DFT results

Mg4La4Li3CdIn4 [P-43m, No. 215] by r²SCAN => calculated bandgap 0.0 eV
C12F8N4S2 [C2/m], at 1.5 GPa by PBE0 => calculated bandgap 1.5 eV
NdRh6Ge4 [P-6m2, No. 187], 16 GPa by SG4 (remark: 4f levels left out) => calculated bandgap 0.0 eV
MgMnW2O8 [P2, No. 3], spiral order, spins rotating in 120° steps by PBEsol => calculated bandgap 1.1 eV
Ga6AlN2Sb5 [Cm, No. 8] by HSE06 => calculated bandgap 0.0 eV
Cr4VSe8 [P-3m1, No. 164] by PBEsol+DMFT => calculated bandgap 0.0 eV
rorisite (CaFCl), (001) plane strained biaxially by -1.2% by GW (G0W0@LDA) => calculated bandgap 8.9 eV
SnZnS2 [P6_3mc, No. 186] by LDA => calculated bandgap 0.9 eV
ordered Cd0.8Zn0.2Se0.6S0.2Te0.2 [C2, No. 5], ordered Imm2 structure with 40% unlike-atom pairs by r²SCAN => calculated bandgap 0.9 eV
Cs2CrClBr5 [I4mm, No. 107], (001) plane strained biaxially by +2.4% by rev-vdW-DF2+U => calculated bandgap 0.0 eV
Ag4Au5Zn [P2/m, No. 10], under uniaxial strain of +1% in the [100] direction, other dimensions fixed by r²SCAN => calculated bandgap 0.0 eV
CuAu-ordered GaP0.5As0.5 by HSE06@PBE => calculated bandgap 1.9 eV [measured: GaP0.5As0.5 (alloy, F-43m): band gap 2.0 eV (300 K)]
tetragonal perovskite KMnF3 [I4/mcm, No. 140], -1.5% [001] uniaxial strain by HSE06 (remark: not the ground state) => calculated bandgap 3.8 eV
ordered Mg0.2Cd0.4Zn0.4O [P1, No. 1], under biaxial strain of -3% in the (001) plane, other dimensions fixed by r²SCAN => calculated bandgap 0.9 eV
3R-MoS2 [R3m, No. 160], [1-100]–[0001] shear strain: +3% by r²SCAN+rVV10 => calculated bandgap 1.1 eV
Au3Ni4In2 [C2/m, No. 12] by HSE06 => calculated bandgap 0.0 eV